First-principles data

orthorhombic Ti$_{2}$W$_{5}$ intermetallic (Fmmm, #69) ((001) biaxial strain, ε$_{∥}$ = -2.25%, ε$_{⊥}$ = 0) was studied in r2SCAN, where its calculated band gap equals 0.00 eV.

Experimentally, InN (P63mc) has a Vickers hardness of 11.2 GPa and a Debye temperature of 660 K (calorimetric, fit over narrow temperature range, heat capacity Debye fit). Experimentally, InN (P63mc) has a C44 of 55 GPa (film, grazing-incidence inelastic x-ray scattering). Within r2SCAN, wurtzite InN (P63mc) is found to have a C44 of 50.76 GPa, a Poisson's ratio from the Hill-averaged bulk and shear moduli of 0.321, a Vickers hardness H$_{V}$ from an empirical formula of 8.569 GPa, a longitudinal wave velocity of the polycrystalline aggregate of 5.608 km/s, an isotropic aggregate V$_{S}$ of 2.881 km/s and a Θ$_{D}$ (elastic) of 384.1 K.

Within HSE06, tetragonal Ga2 Se2 Te1 (I4$_{1}$md, #109) (+0.75% biaxial strain parallel to (001)) is found to have a calculated band gap of 2.67 eV.

monoclinic Ag1 Al1 O8 Se2 (C2/m, #12) (at 6 gigapascals) was studied in HLE17, where its conduction-band effective mass equals 0.61 m_e.

Within PBEsol, UAs (Fm-3m) is found to have a total-energy difference E − E_Pm-3m of -104.7 meV atom⁻¹ and a Poisson's ratio from the Hill-averaged bulk and shear moduli of 0.334.

Within TPSS, monoclinic cesium potassium silver arsenide Cs$_{3}$KAg$_{2}$As$_{2}$ (Pm, #6) is found to have a calculated minimum direct band gap of 1.074 eV.

tetragonal Al1 As1 P2 Sb2 (I4/mmm, #139) was studied in PBEsol, where its K$_{0}$ equals 86 GPa.

Experimentally, Fe2B (I4/mcm) has a saturation moment per atom of 1.27 μB (extrapolated to 0 K). Within PBEsol, tetragonal Fe$_{2}$B is found to have a magnetization M of 1.12 μB per atom.

tetragonal Ba$_{2}$Ni$_{4}$In$_{3}$Ga intermetallic (P-4m2, #115) was studied in PET-OMat-S (machine-learned potential), where its V/N equals 22.2 Å³/atom.

tetragonal Li$_{4}$Ag intermetallic (I4/m, #87) was studied in PBEsol, where its V/N equals 16.7 Å³/atom.

Within PBEsol, orthorhombic potassium palladium cobalt sulfide K$_{2}$Pd$_{2}$CoS$_{4}$ (Fmmm, #69) (ferromagnetic (100) sheets with alternating magnetization) is found to have a V/N of 22.1 Å³/atom.

Within MS1, rhombohedral S1 Se3 Sn5 Te1 (R3m, #160) (at 4 gigapascals) is found to have a V/N of 25.6 Å³/atom.

monoclinic Cl1 F3 H2 K6 (Cm, #8) was studied in r2SCAN+D3(BJ), where its conduction-band effective mass equals 0.55 m_e.

In experiments on CO2 (solid, Pa-3), the refractive index is 1.41 (at 589 nm). Within HSE06+BSE, CO2-III (Cmce) is found to have a binding energy of the lowest zero-momentum exciton of 4.906 eV and a n(589 nm) with excitonic effects of 1.496.

hexagonal rhenium gallium carbide Re$_{2}$GaC (P-6m2, #187) was studied in PBEsol, where its DOS within ~0.2 eV of E$_{F}$ equals 0.685 states/eV per atom, its average v$_{F}$ equals 4.279 10⁵ m/s and its total-energy difference E − E_P63/mmc equals -156.0 meV atom⁻¹.

Within PET-OMat-S (machine-learned potential), Hf3Zr2CrN6 (P2/m) is found to have a lowest Γ-point phonon frequency excluding acoustic modes (imaginary reported as negative) of 76.82 cm-1.

Within r2SCAN, orthorhombic cadmium mercury zinc selenide CdHgZn$_{3}$Se$_{5}$ (Imm2, #44) (+1% biaxial strain parallel to (001)) is found to have an orientationally averaged effective hole mass (harmonic average) of 0.218 m_e, a ΔE vs. the undeformed cell of 0.701 meV atom⁻¹ and an average in-plane stress (σ$_{xx}$ + σ$_{yy}$)/2 (tensile > 0) of 0.582 GPa.

tetragonal ordered Sn$_{0.625}$Ge$_{0.375}$O (P4mm, #99) (ordered P4mm structure with 33% unlike-atom pairs) was studied in MACE-MPA-0 (machine-learned potential) (remark: doubtful: it includes the strain energy of another functional's geometry), where its configurational energy relative to the ordered P4mm structure containing 50% unlike pairs equals 6.004 meV atom⁻¹.

Within PBEsol, rhombohedral B2 Ni1 O6 Si1 (R-3, #148) (remark: doubtful) is found to have an orientationally averaged effective hole mass (harmonic average) of 7.559 m_e.

TaW3S5Te3 (P3m1) was studied in SevenNet-l3i5 (machine-learned potential) (remark: doubtful: it includes the strain energy of another functional's geometry), where its formation enthalpy equals -0.54 eV/atom.

Within r2SCAN, monoclinic Cd5 Hg2 S1 Te6 (Cm, #8) is found to have an orientationally averaged effective hole mass (harmonic average) of 0.146 m_e.

Within r2SCAN, Y3ZrO (Pm-3m) is found to have a lattice parameter along the a axis of 4.844 Å, a density of 5.463 g/cc and a mean nearest-neighbor separation of 2.623 Å.

Within PBEsol, Hf2VCr2N5 (R3m) (remark: doubtful) is found to have a spin polarization P close to the Fermi level of -59.51 % and a maximum atom-resolved spin moment of 1.847 μ_B.

Within PBEsol, cubic barium gallium oxide Ba$_{3}$GaO (Pm-3m, #221) is found to have a formation enthalpy of -1.21 eV/atom.

Within HSE06, orthorhombic barium strontium aluminum sulfide BaSrAl$_{4}$S$_{8}$ (C222, #21) (-2% biaxial strain parallel to (100)) is found to have a calculated band gap of 4.84 eV.

In experiments on unstrained CuInS2 (tetragonal, I-42d), the band gap is 1.5 eV (direct). Within r2SCAN0, CuAu-ordered CuInS$_{2}$ (P-4m2, #115) (uniaxial [110] strain of -0.5%) is found to have a calculated band gap of 2.13 eV.

Ti2GaAl3 (R-3m) was studied in r2SCAN+SOC, where its calculated band gap equals 0.00 eV.

Within r2SCAN, cubic zirconium nickel antimonide ZrNi$_{4}$Sb (F-43m, #216) is found to have a DOS within ~0.2 eV of E$_{F}$ of 0.324 states/eV per atom, a spin polarization P close to the Fermi level of -71.52 % and a maximum atom-resolved spin moment of 0.319 μ_B.

Within r2SCAN+D3(BJ), triclinic C$_{6}$H$_{6}$N$_{4}$O$_{2}$ (P-1, #2) (at 2 gigapascals) (remark: doubtful) is found to have an orientationally averaged effective hole mass (harmonic average) of 4.659 m_e.

tetragonal C1 Si3 Sn6 (I-4m2, #119) (at 1 gigapascals) was studied in LAK, where its calculated band gap equals 0.00 eV.

Within HSE06, tetragonal Pd$_{2}$CuGa intermetallic (P4/mmm, #123) (-1.6% biaxial strain parallel to (001)) is found to have a V/N of 13.7 Å³/atom.

monoclinic gold bismuth telluride AuBiTe (C2/c, #15) (+1.6% biaxial strain parallel to (001)) was studied in PBEsol0, where its calculated minimum direct band gap equals 1.399 eV, its ΔE vs. the undeformed cell equals 3.883 meV atom⁻¹ and its average in-plane stress (σ$_{xx}$ + σ$_{yy}$)/2 (tensile > 0) equals 1.322 GPa.